Simulation summary

| compound | space group | case | experiment | theory | remark | result |
|---|---|---|---|---|---|---|
| trigonal TcPt₂ | P3̄m1, No. 164 | (0001)-oriented surface | - | r2SCAN+rVV10 | - | specific surface energy 1.92 J/m^2 |
| Hg3TeO6 | Ia-3 | temperature: 300 | - | Boltzmann equation in PET-MAD, on a structure that the potential relaxed and DFT didn't | - | isotropic average of the lattice thermal conductivity κ_l at 300 K from MLP-based BTE calculations 1.70 W m-1 K-1; lattice contribution to the thermal conductivity at 300 K, maximum over all directions (Boltzmann transport, machine-learnt potential) 1.70 W m-1 K-1; LTC in the most thermally resistive direction at 300 K from the phonon Boltzmann equation with MLIP force constants 1.70 W m-1 K-1; κ_ph anisotropy ratio (max/min, 300 K, MLFF + BTE) 1.00; isotopically pure mean κ_L at 300 K (MLIP, BTE) 1.70 W m-1 K-1; MLIP-BTE average phonon linewidth normalized by frequency at 300 K 1.50 % |
| NaAlSn5 | P1 | temperature: 900, bands: hse06, carriers: holes, doping: 19 | - | phonons at Γ and the response to a field (r2SCAN+rVV10) | - | DC dielectric constant specified in the AMSET settings 19.6; effective PO phonon energy ħω_PO 10 meV |
| rhombohedral Fe₄Co₃IrAl₅Si₃ | R3m, No. 160 | - | - | PBEsol | - | ρ 7.57 g cm⁻³; E_hull (compound itself excluded from the hull) 44 meV/atom; DOS at the Fermi level 0.17 per eV per atom |
| tetragonal InO(NO₃) | I4̄, No. 82 | - | - | r2SCAN+rVV10 | - | cell volume per atom 12.8 A^3/atom |
| rhombohedral Dy₆H₈S₅ | R3̄m, No. 166 | - | - | r2SCAN+rVV10 with independent particles and HSE06's gap | - | spread in the absorption edge across light polarizations 0.69 eV; electronic contribution to the relative permittivity at the independent-particle level 6.83; theoretical maximum solar cell efficiency for a film 500 nm thick 18.3 %; abs. coeff. (589 nm) 0.53 per μm |
| Mg3CdZn4Si6As12S2 | P1 | - | - | r2SCANh | without LO-TO splitting | highest phonon wavenumber at q = 0 (without LO–TO splitting) 417 cm^-1 |
| triclinic ordered CuIn₀.₅Al₀.₅Se₀.₅S₁.₅ | P1, No. 1 | - | - | r2SCAN | - | highest AO figure of merit for longitudinal acoustic waves 25.44 10⁻¹⁵ s³/kg; maximum Brillouin figure of merit n⁷p²/(ρv) 135.6 10⁻⁹ m² s/kg; orientation-averaged dn/dp -5.35 10⁻³ per GPa; maximum stress-optic coefficient 33.93 per TPa |
| monoclinic Li₂ThS₃ | C2/m, No. 12 | - | - | LDA | - | 58.4 nm reflectivity calculated with time-dependent DFT 3.8 %; 30.4 nm reflectivity calculated with time-dependent DFT 0.40 %; absorption length at 58.4 nm (TDDFT) 18.8 nm; absorption length at 30.4 nm (TDDFT) 56.1 nm |
| tetragonal Ag₂BeSiS₄ | I4̄2m, No. 121 | temperature: 300 | - | Boltzmann equation in PET-MAD, on a structure that the potential relaxed and DFT didn't | - | fractional contribution of the wave-like channel to κ_ph at T = 300 K from the BTE using a machine-learning potential (MLP) 10.93 %; relative weight of the four-phonon channel in the scattering of phonons that carry heat, from MLIP-based Boltzmann transport at 300 K 29.9 %; phonon MFP at 50% of cumulative κ_L at 300 K from the Boltzmann transport equation with an MLIP 9.3 nm; MLIP lattice thermal conductivity in the a direction at 300 K from the phonon BTE 3.06 W m-1 K-1; lattice contribution to the thermal conductivity along b at 300 K (Boltzmann transport, ML interatomic potential) 3.06 W m-1 K-1; lattice thermal conductivity along the c axis at 300 K (BTE, MLIP) 1.17 W m-1 K-1 |
| Mn5Pt7 | Pmmm | (110) surface | - | r2SCAN | - | specific surface energy 1.95 J/m^2 |
| tetragonal BeGeAs₂ | I4̄2d, No. 122 | - | - | r2SCAN+rVV10 | - | ρ 4.91 g cm⁻³; E_hull (compound itself excluded from the hull) -66 meV/atom; cohesive energy 3.76 eV/atom |
| beta-gallium selenide | - | - | GaSe (phase not stated): formation enthalpy -38 kcal/mol, or -0.824 eV/atom (298 K) | vdW-DF-cx | - | E_form -0.55 eV/atom |
| trigonal Ti₂W | P3̄m1, No. 164 | - | - | r2SCAN | - | cell volume per atom 16.3 A^3/atom |
| rock-salt bismuth monoselenide | - | - | volume 26.87 Å³/atom (diffraction) | r2SCAN | - | cell volume per atom 28.7 A^3/atom |
| Rb2HgGe | C2/m | - | - | r2SCAN+rVV10 | - | cell volume per atom 38.6 A^3/atom |